Simulation summary

Q: What does r²SCAN+rVV10 give for Mn2ZrN2 (C2/m)?
A: The net magnetic moment is 0.00 μB per atom.

Task: estimate the r²SCAN+rVV10 result for erbium(III) iodide (R-3).
Answer: volume 41.5 Å³ per atom

Q: What does PBE give for gadolinium(III) oxide (Pnma)?
A: The computed least direct gap is 2.70 eV.
Experimentally, Gd2O3 (C2/m) has an optical gap of 5.1 eV (roughly, at an unstated temperature, by electron energy-loss spectroscopy, on a thinned polycrystal).

Task: estimate the r²SCAN result for NaLiSe (P4/nmm).
Answer: volume 19.9 Å³ per atom

Q: What does r²SCAN+U give for Zr2Mo2I5Cl9 (P1)?
A: The volume is 35.5 Å³ per atom.

Task: estimate the r²SCAN result for Gd2ZnSi2H (P4/mbm).
Answer: largest atomic moment 7.02 μB, magnetisation 0.00 T, size of the spin polarisation at Fermi level 0.0 % and lead of parallel spins over the best other order -32.7 meV per magnetic atom

Q: What does r²SCAN give for CuScS2 (P3m1)?
A: The computed band gap is 1.09 eV.
As measured, it has a band gap of 2.05 eV (powder, diffuse reflection spectroscopy).

Q: What does HSE06 give for thallous carbonate (Cmc21)?
A: The computed band gap is 3.69 eV.

Q: What does r²SCAN give for Sc3Ru2Ag3Zn4 (P4/mmm)?
A: The computed band gap is 0.00 eV.

Q: What does r²SCAN give for C14 TiCr2 (P63/mmc)?
A: The formation energy is 0.10 eV per atom.

Task: estimate the r²SCAN result for Ba2Cu(PO4)2 (C2/m).
Answer: largest atomic moment 0.68 μB, magnetisation 0.00 T and lead of parallel spins over the best other order -15 meV per magnetic atom

Task: estimate the r²SCAN result for VNiBe (Pnma).
Answer: density 6.32 g/cm³, energy above competing phases 100 meV/atom, cohesive energy 4.59 eV/atom and states at Fermi level 0.44 per eV per atom

Q: What does a learned potential, on a structure that the potential relaxed and DFT didn't give for Zr3I2BrCl3 (P21/m)?
A: The volume by a learned potential, on a structure that it relaxed and DFT didn't is 25.61 Å³ per atom, the formation energy by a learned potential, on a structure that it relaxed and DFT didn't is -1.496 eV per atom and the energy above rivals by a learned potential, on a structure that it relaxed and DFT didn't is 66 meV per atom.

Task: estimate the r²SCAN+U result for KMnVO4 (R-3).
Answer: density 3.11 g/cm³ and energy above competing phases -35 meV/atom

Q: What does r²SCAN give for Sc2BrCl2 (C2/m)?
A: The density is 3.27 g/cm³, the energy above competing phases is 33 meV/atom and the cohesive energy is 4.25 eV/atom.

Q: What does r²SCAN give for YCoIn5 (P4/mmm)?
A: The density is 7.79 g/cm³, the energy above competing phases is 1 meV/atom, the cohesive energy is 3.28 eV/atom and the states at Fermi level is 0.32 per eV per atom.

Task: estimate the r²SCAN+rVV10 result for CsAgCdS2 (Cmme).
Answer: formation energy -0.86 eV per atom

Task: estimate the PBE result for CeIrPtB2 (Fdd2).
Answer: shear modulus 39.6 GPa and Young's modulus 110 GPa

Q: What does r²SCAN+rVV10 give for LiAg2PS4 (I-42m)?
A: The net magnetic moment is 0.00 μB per atom.

Q: What does r²SCAN+rVV10 give for BiAl2AsO6 (P-3)?
A: The volume is 13.3 Å³ per atom.

Q: What does r²SCAN give for raspite (lead(II) tungstate)?
A: The density is 8.31 g/cm³, the energy above competing phases is -62 meV/atom and the cohesive energy is 5.77 eV/atom.
Experiment gives it a density of 8.46 g/cm³ (monoclinic).

Task: estimate the r²SCAN result for LaLuAl2O6 (R32).
Answer: volume 10.4 Å³ per atom

Task: estimate the r²SCAN result for Sc2Co4NiZn3 (R-3m).
Answer: density 7.30 g/cm³, energy above competing phases 144 meV/atom, cohesive energy 3.73 eV/atom and states at Fermi level 0.45 per eV per atom

Q: What does r²SCAN+rVV10 give for K3Au3Sb2 (R-3m)?
A: The density is 6.71 g/cm³, the energy above competing phases is -31 meV/atom and the cohesive energy is 2.98 eV/atom.